Simulation summary

1. ThO<sub>2</sub> (Fm-3m, No. 225), uniaxial strain ∥ [111]: -0.75%: MS0 volume 14.4 Å³ per atom; vs observed: unstrained ThO2 (Fm-3m): volume = 14.63 Å³/atom (diffraction)
2. GaAlZn<sub>2</sub>Ca (F222, No. 22): HSE06 volume 19.3 Å³ per atom
3. YLi<sub>2</sub>NaP<sub>2</sub> (P-3m1, No. 164): LDA volume 16.6 Å³ per atom
4. PtPdZnSi<sub>2</sub> (C2, No. 5): r2SCAN+SOC volume 16.0 Å³ per atom
5. Ca<sub>3</sub>SrGe<sub>4</sub> (Cm, No. 8): PET-OMAD-S (machine-learned potential) volume 25.0 Å³ per atom
6. IrHfLiSi (F-43m, No. 216): PET-OMat-S (machine-learned potential) volume 14.7 Å³ per atom
7. AuPtPd<sub>2</sub> (P4/mmm, No. 123): r2SCAN+rVV10 volume 15.5 Å³ per atom
8. Sc<sub>2</sub>CuLiSe<sub>4</sub> (I-42m, No. 121): SevenNet-0 (machine-learned potential) volume 26.0 Å³ per atom
9. LaAuAl (P-62m): r2SCAN volume 23.4 Å³ per atom
10. Zr2Rh6B (Fm-3m): vdW-DF3-opt1 volume 14.2 Å³ per atom
11. AlGa<sub>4</sub>InP<sub>6</sub> (P3m1, No. 156): LDA volume 20.6 Å³ per atom
12. Rh<sub>3</sub>P<sub>3</sub>I<sub>5</sub>Cl (P31m, No. 157): r2SCAN+D3(BJ)-ATM+SOC volume 25.1 Å³ per atom
13. tetragonal PdO (P42/mmc), +1% uniaxial strain along [001]: HSE06 volume 12.4 Å³ per atom; vs observed: unstrained PdO (P42/mmc): volume = 12.23 Å³/atom (diffraction)
14. GaPdNb (P6<sub>3</sub>/mmc, No. 194): mBEEF volume 15.5 Å³ per atom
15. ZnPdMg<sub>5</sub> (P4/mmm, No. 123): HSE06 volume 20.3 Å³ per atom
16. Zn<sub>2</sub>TiSi (P4/mmm, No. 123): AM05 volume 13.8 Å³ per atom
17. Al<sub>5</sub>Ag<sub>3</sub> (P2/m, No. 10): PET-MAD-S 1.6 (machine-learned potential) volume 16.3 Å³ per atom
18. ZnLaSi (P6<sub>3</sub>/mmc, No. 194): HSE06 volume 22.6 Å³ per atom
19. Hg<sub>5</sub>CdS<sub>2</sub>Se<sub>4</sub> (P1, No. 1), biaxially strained by -0.5% in the (001) plane: PET-MAD-S 1.6 (machine-learned potential) volume 28.2 Å³ per atom
20. NiPtBa (Imma, No. 74): vdW-DF2 volume 22.5 Å³ per atom
21. Mg<sub>2</sub>SrTeO<sub>6</sub> (R-3, No. 148), P = 7.5 GPa: r2SCAN+D4 volume 12.0 Å³ per atom
22. GaAl2As3 (P3m1): r2SCAN volume 22.8 Å³ per atom
23. YZnGa (P63mc), at 12 GPa: HSE06 volume 17.9 Å³ per atom
24. WN<sub>2</sub> (P-6m2, No. 187), biaxially strained by +2.4% in the (10-10) plane: PBEsol volume 9.7 Å³ per atom; vs observed: unstrained WN2 (R-3m): volume = 13.18 Å³/atom (diffraction)
25. CdLiSeI (R3m, No. 160): SCAN0 volume 29.9 Å³ per atom
26. BeTe (P4<sub>2</sub>/mnm, No. 136), uniaxial strain ∥ [110]: +2%: SevenNet-l3i5 (machine-learned potential) volume 24.0 Å³ per atom
27. Cr<sub>2</sub>V<sub>3</sub> (Fmmm, No. 69): PBEsol volume 12.1 Å³ per atom
28. TiAuAgLi<sub>2</sub>S<sub>4</sub> (I222, No. 23): PBEsol volume 20.1 Å³ per atom
29. Cd<sub>2</sub>BeS<sub>3</sub> (Cmc2<sub>1</sub>, No. 36): r2SCAN volume 21.0 Å³ per atom
30. V<sub>4</sub>TaZr<sub>3</sub>Ge<sub>4</sub> (I4mm, No. 107): PBEsol volume 16.0 Å³ per atom
31. InAgC<sub>4</sub>N<sub>4</sub> (P-43m, No. 215), P = 1.5 GPa: PBEsol volume 24.4 Å³ per atom
32. TiAgRbF<sub>6</sub> (P312, No. 149): LDA volume 17.1 Å³ per atom